[AFQMC] wurtzite magnesium telluride (P63mc, #186), at the r2SCAN+rVV10 geometry: atomisation energy per atom = 3.06 eV atom⁻¹ [experiment: MgTe (phase not stated): cohesive energy = 571 kJ/mol (heats of formation)]
[r²SCAN+rVV10] Co4Nb2O9 (P-3c1, #165): formation energy = -2.0 eV atom⁻¹
[revPBE] triclinic copper tungstate (P-1, #2) (remark: it relaxed far from the starting structure): calculated band gap E_g = 0.8 eV [experiment: band gap = 2.3 eV (triclinic, wolframite-related, 300 K, optical absorption)]
[r²SCAN0] galena (lead sulfide) (Fm-3m, #225): G_iso = 34.1 GPa, isotropic modulus of elasticity E = 86.3 GPa, polycrystalline Poisson's ratio ν = 0.264, elastic stiffness constant C11 = 145 GPa, elastic stiffness constant C12 = 19.2 GPa, elastic stiffness constant C13 = 19.2 GPa [experiment: shear modulus = 32.6 GPa (galena, isotropic mean value for mineral), Young's modulus = 84 GPa (cubic, polycrystal, 293 K), Poisson's ratio = 0.28 (galena, isotropic mean value for mineral), C11 = 127 GPa (galena, single crystal, 298 K), C12 = 29.8 GPa (galena, single crystal, 298 K)]
[RPBE] Heusler Pd2ZrSn: a-axis length = 6.687 Å [experiment: a = 6.561 Å (cubic MnCu2Al-type full Heusler, 300 K, powder XRD)]
[r²SCAN0] chalcopyrite AgGaS2 (I-42d): a-axis length = 5.761 Å, length of lattice vector c = 10.336 Å [experiment: a = 5.74, c = 10.26 Å (powder XRD)]
[optB86b-vdW] rock-salt LaSb (Fm-3m): formation energy = -1.3 eV atom⁻¹ [experiment: formation enthalpy = -261.1 kJ/mol, or -1.353 eV/atom (300 K, direct-reaction isoperibol calorimetry)]
[r2SCAN] ilmenite magnesium titanate (remark: without LO-TO splitting): top zone-centre optical mode = 717 cm^-1 [experiment: highest zone-centre phonon = 714 cm⁻¹ (powder, 293 K, Raman spectroscopy)]
[HSE06+D3] LiSn2As2 (R-3m, #166): volume = 22 Å3/atom
[HSEsol] Cs2HgSe2 (Pbam, #55): calculated band gap E_g = 2.8 eV [experiment: band gap = 2.9 eV (powder, diffuse reflectance)]
[r2SCAN] Ba2YGaTe5 (Cmc21, #36): formation energy = -1.6 eV atom⁻¹
[rev-vdW-DF2] lanthanum zirconate pyrochlore: formation energy = -3.7 eV atom⁻¹ [experiment: formation enthalpy = -4102 kJ/mol (powder, 298 K, high-temperature oxide melt drop solution calorimetry)]